DFT results

CdAlBiS (space group No. 160) by MS-PBEl → volume per atom 29 Å3/atom
low cristobalite (silicon(IV) oxide), uniaxial strain ε = +2% along [001] by DFT (PBEsol) → volume per atom 15 Å3/atom; vs measured: unstrained SiO2 (P41212): volume = 14.27 Å³/atom (diffraction)
KInCl3 (space group R3), -1% biaxial strain in the (0001) plane by r2SCAN meta-GGA → volume per atom 32 Å3/atom
KBaV2O6 (space group Fm-3m) by PET-OMat-S (machine-learned potential) → volume per atom 12 Å3/atom
Rh2ZnGe (space group No. 123) by DFT (PBEsol) → volume per atom 13 Å3/atom
KCoO2 (space group P4/nmm) by B3LYP (remark: not the ground state) → volume per atom 15 Å3/atom; vs measured: volume = 14.36 Å³/atom (diffraction)
Ti2NbV2Fe (space group No. 12) by PET-OMat-S (machine-learned potential) → volume per atom 15 Å3/atom
Mg3Nb2O8 (space group No. 12) by MACE-MPA-0 (machine-learned potential) → volume per atom 12 Å3/atom
Sc3InN4 (space group No. 139), at a pressure of 6 GPa by SevenNet-l3i5 (machine-learned potential) → volume per atom 12 Å3/atom
stannite Ag2ZnGeSe4 by PET-OMat-S (machine-learned potential) → volume per atom 26 Å3/atom
AuAl (space group No. 191) by optB86b-vdW → volume per atom 19 Å3/atom
MoRu2Ni (space group No. 123) by DFT-LDA → volume per atom 13 Å3/atom
PdNi2Ge4 (space group R-3m), +4.5% biaxial strain in the (0001) plane by PET-OMat-S (machine-learned potential) → volume per atom 17 Å3/atom
HfNiP (space group No. 187), under biaxial strain of +2.4% in the (0001) plane by r2SCAN+SOC → volume per atom 15 Å3/atom
Ta3VO10 (space group No. 1) by r2SCAN meta-GGA → volume per atom 12 Å3/atom
MgZn4Se5 (space group No. 119), under biaxial strain of -3% in the (001) plane by DFT-LDA → volume per atom 22 Å3/atom
Ca2Rh2Hg (space group No. 71) by BLYP → volume per atom 23 Å3/atom
KNaNb2O6 (NKN) (space group No. 6), under biaxial strain of -0.75% in the (001) plane by DFT (PBEsol) → volume per atom 13 Å3/atom
RbMoTeO6 (space group P312) by r2SCAN meta-GGA → volume per atom 17 Å3/atom
BaZnIn3 (space group No. 107) by PET-OMat-S (machine-learned potential) → volume per atom 28 Å3/atom
WPt4 (space group I4/m) by HSE06 hybrid DFT → volume per atom 15 Å3/atom
MgScPtAg (space group No. 216) by PET-OMAD-S (machine-learned potential) → volume per atom 17 Å3/atom
K2BeGeTe4 (space group I-4), +2% biaxial strain in the (001) plane by DFT (PBEsol) → volume per atom 33 Å3/atom
KInRuH6 (space group No. 149) by HSE06 hybrid DFT → volume per atom 13 Å3/atom
CuGaTe2 (copper gallium ditelluride) (space group No. 166) by HSE06 hybrid DFT → volume per atom 23 Å3/atom
NaCl-type strontium monoselenide by SCAN → volume per atom 31 Å3/atom; vs measured: volume = 30.23 Å³/atom (diffraction)
Al3Se2S2 (space group No. 12) by DFT-LDA → volume per atom 18 Å3/atom
ScInN2 (space group No. 129) by HSE06 hybrid DFT → volume per atom 12 Å3/atom
BaCO3 (space group R3m), +1% biaxial strain in the (0001) plane by DFT (PBEsol) → volume per atom 15 Å3/atom; vs measured: unstrained BaCO3 (Pnma): volume = 15.23 Å³/atom (diffraction)
NbMoCu (space group No. 129) by AM05 → volume per atom 15 Å3/atom
Hf2TaWC4 (space group Cmmm) by PET-OMat-S (machine-learned potential) → volume per atom 12 Å3/atom
Ba2TiSnO6 (space group No. 225), at a pressure of 6 GPa by CAM-B3LYP → volume per atom 13 Å3/atom